aragonite-type SrCO3
functional: AM05
volume: 13 Å³/atom
measured: volume = 12.84 Å³/atom (diffraction)

α-ZrCr2
functional: BLYP
volume: 16 Å³/atom
measured: volume = 15.65 Å³/atom (diffraction)

chalcopyrite CdSiAs2
functional: vdW-DF2
formation energy: -0.1 eV/atom
measured: formation enthalpy = -74.5 kJ/mol

alpha-Cd3P2
functional: vdW-DF2
volume: 27 Å³/atom
measured: Cd3P2 (Pn-3m): volume = 22.25 Å³/atom (diffraction)

α-Ag3VO4
functional: r2SCAN+rVV10
cohesive energy: 4.50 eV per atom

cubic Ru2TiGe [Fm-3m]
functional: HSEsol
calculated band gap: 0.6 eV

trigonal Na2SO3 [P-3]
functional: BLYP
volume: 14 Å³/atom
measured: volume = 13.10 Å³/atom (diffraction)

cubic BaSnO3 [Pm-3m], using the r²SCAN-relaxed structure
functional: HSE06 with spin-orbit coupling
calculated least direct gap: 2.89 eV
measured: smallest direct gap = 3.1 eV (cubic perovskite, single crystal, optical transmission)

K2PdSe10 [Pbam]
functional: AM05
volume: 30 Å³/atom

hcp Re [P63/mmc]
functional: r2SCAN+D3
bulk modulus: 401 GPa
measured: bulk modulus = 372 GPa (hcp, earlier compression experiment)

Magnéli phase Ti4O7
functional: revPBE+D3
formation energy: -2.9 eV/atom
measured: formation enthalpy = -3404.5 kJ/mol (single crystal, 298.15 K, 3rd law equilibria)

monoclinic ZnB12O14(OH)10 [P2_1/c]
functional: RPBE
calculated band gap: 5.7 eV

cubic NaBrO3 [P2_13]
functional: r2SCAN+D3
longitudinal speed of sound: 4.26 km/s
transverse speed of sound: 2.41 km/s
Debye temperature: 327 K
measured: longitudinal speed of sound = 4 km/s (298 K), transverse speed of sound = 2.235 km/s (cubic, single crystal, 298 K, Hill average of single-crystal constants, adiabatic, ultrasonic pulse), Debye temperature = 247 K

CsCl-type TlBr
functional: MACE-MPA-0 (a learned potential that was trained on PBE), at its own relaxed structure and not DFT's
formation energy: -0.8 eV/atom
measured: formation enthalpy = -173.2 kJ/mol (298.15 K)

PrNi5 [P6/mmm]
functional: MS2
remark: 4f moments left out
magnetic moment: 0.4 μB/atom

cubic CaZrO3 [Pm-3m]
functional: PET-OMat (a learned potential that was trained on PBE), at its own relaxed structure and not DFT's
volume: 14 Å³/atom
measured: volume = 12.99 Å³/atom (diffraction)

brucite Mg(OH)2 [P-3m1]
functional: HSEsol
volume: 8 Å³/atom
measured: volume = 8.20 Å³/atom (diffraction)

rock salt BaSe [Fm-3m]
functional: revPBE
remark: of the electrons alone, at long wavelengths
refractive index: 2.25
birefringence: 0.000
measured: refractive index = 2.26 (at 589 nm)

η-TiNi3 [P6_3/mmc], using the r²SCAN-relaxed structure
functional: RPA
cohesive energy: 4.77 eV per atom

rhombohedral SbI3 [R-3], based on the r²SCAN-rVV10 crystal structure
functional: an optimally tuned hybrid with spin-orbit coupling
calculated band gap: 2.5 eV
measured: band gap = 2.2 eV

CsCl-type ScAu
functional: DFT-r2SCAN
formation energy: -0.9 eV/atom
measured: formation enthalpy = -152 kJ/mol

monoclinic AuTeI [P2_1/c], based on the r²SCAN-rVV10 crystal structure
functional: HLE17
calculated least direct gap: 1.02 eV
measured: optical gap = 0.9 eV (approximate value, spectral reflectance)

zinc blende HgSe
functional: DFT-PBE
formation energy: -0.2 eV/atom
measured: formation enthalpy = -57.011 kJ/mol (α, 298 K)

orthorhombic CaCl2 [Pnnm]
functional: LAK
volume: 28 Å³/atom
measured: volume = 28.09 Å³/atom (diffraction)

cubic BaSrTi2O6 [Fm-3m]
functional: vdW-DF3-opt2
formation energy: -3.4 eV/atom

α-BeSO4
functional: DFT-PBEsol
lattice constant a: 4.536 Å
lattice constant c: 6.926 Å
measured: a = 4.49, c = 6.9 Å (diffraction)

sulvanite (Cu3VS4)
functional: DFT-PBEsol
remark: the highest polar mode's
TO phonon at Γ: 451 cm⁻¹

MnGeO3 [Pbca]
functional: rVV10
volume: 13 Å³/atom
measured: volume = 12.07 Å³/atom (diffraction)

tetragonal Ba9SrTi10O30 [P4]
functional: r2SCAN+D3
remark: of the electrons alone, at long wavelengths
refractive index: 2.36
birefringence: 0.125

DyAs [Fm-3m]
functional: PBE0
volume: 24 Å³/atom
measured: volume = 24.14 Å³/atom (diffraction)

ulexite (NaCaB5O6(OH)6·5H2O)
functional: r2SCAN+D4
lattice constant a: 6.579 Å
lattice constant b: 8.694 Å
lattice constant c: 12.698 Å
cell angle α: 105.32 degrees
cell angle β: 90.40 degrees
cell angle γ: 108.64 degrees

orthorhombic PbHfO3 [Pbam]
functional: DFT-PBE
static dielectric constant: 106
measured: static permittivity = 390 (300 K, at 100 kHz)